Simulation summary

rhombohedral ordered AlTe0.25Se0.25S0.5 (space group R3m, #160), under 1 GPa by r²SCAN+D3(BJ) → lattice parameter a 3.718 Å, c-axis length 48.05 Å, density 3.278 g/cm³, mean nearest-neighbour distance 2.425 Å, shortest Se nearest-neighbour distance 2.432 Å, maximum first-shell bond length around selenium 2.432 Å
monoclinic ordered SrGaAlTe0.5S3.5 (space group Cm, #8), uniaxial [100] strain of +2.4% by r²SCAN → lattice parameter a 11.12 Å, cell parameter along the b axis 10.59 Å, c-axis length 6.023 Å, density 3.377 g/cm³, mean nearest-neighbour distance 2.413 Å, shortest S nearest-neighbour distance 2.263 Å
monoclinic AlB2N3 (space group Cm, #8), under 2.5 GPa by r²SCAN+rVV10 → lattice parameter a 5.681 Å, cell parameter along the b axis 2.623 Å, c-axis length 6.970 Å, density 2.961 g/cm³, mean nearest-neighbour distance 1.532 Å, shortest B nearest-neighbour distance 1.471 Å
PbSnS2 (space group R-3m), +1% biaxial strain in the (0001) plane by r²SCAN → lattice parameter a 4.211 Å, c-axis length 20.20 Å, density 6.264 g/cm³, mean nearest-neighbour distance 2.942 Å, shortest Sn nearest-neighbour distance 2.926 Å, maximum first-shell bond length around tin 2.926 Å; vs experimental value: unstrained PbSnS2 (teallite, Pnma): density = 6.48 g/cm³ (from X-ray cell)
Nb2O3 (space group C2/c) by PBEsol → lattice parameter a 9.220 Å, cell parameter along the b axis 5.216 Å, c-axis length 5.173 Å, density 6.992 g/cm³, mean nearest-neighbour distance 2.063 Å, β angle of the conventional unit cell 116.8 deg
trigonal Ti3VAl2N2 (space group P3m1, #156) by r²SCAN → lattice parameter a 2.942 Å, c-axis length 13.50 Å, density 4.535 g/cm³, mean nearest-neighbour distance 2.232 Å
rhombohedral ordered AlP0.5Sb0.5 (space group R3m, #160), under 4 GPa by r²SCAN → lattice parameter a 4.039 Å, c-axis length 19.95 Å, density 3.654 g/cm³, mean nearest-neighbour distance 2.412 Å, shortest Sb nearest-neighbour distance 2.554 Å, maximum first-shell bond length around antimony 2.615 Å
PtPdSi (space group F-43m) by r²SCAN → lattice parameter a 5.689 Å, density 11.89 g/cm³, mean nearest-neighbour distance 2.463 Å
orthorhombic Ti2Nb2CN3 (space group Imm2, #44) by r²SCAN → lattice parameter a 4.342 Å, cell parameter along the b axis 4.354 Å, c-axis length 8.706 Å, density 6.772 g/cm³, mean nearest-neighbour distance 2.130 Å
A15 Nb3Pt (space group Pm-3n, #223) by r²SCAN → lattice parameter a 5.172 Å, density 11.38 g/cm³, mean nearest-neighbour distance 2.662 Å, average distance d_avg from Pt to the 12 nearest atoms 2.891 Å; vs experimental value: a = 5.155 Å, density = 11.5 g/cm³
hexagonal ScTe (space group P63/mmc, #194), under 1.5 GPa by r²SCAN → lattice parameter a 4.099 Å, c-axis length 13.68 Å, density 5.761 g/cm³, mean nearest-neighbour distance 2.898 Å, shortest Sc nearest-neighbour distance 2.876 Å, maximum first-shell bond length around scandium 2.963 Å; vs experimental value: ScTe (P63/mmc) at ambient pressure: a = 4.097, c = 13.602 Å (293 K, diffraction); ScTe (hexagonal, P63/mmc) at ambient pressure: density = 5.65 g/cm³ (298 K)
tetragonal RbCsMgBrCl3 (space group I4mm, #107), under biaxial strain of +1% in the (001) plane by HSE06 → lattice parameter a 5.138 Å, c-axis length 17.22 Å, density 3.133 g/cm³, mean nearest-neighbour distance 2.825 Å, shortest Mg nearest-neighbour distance 2.460 Å, maximum first-shell bond length around magnesium 2.692 Å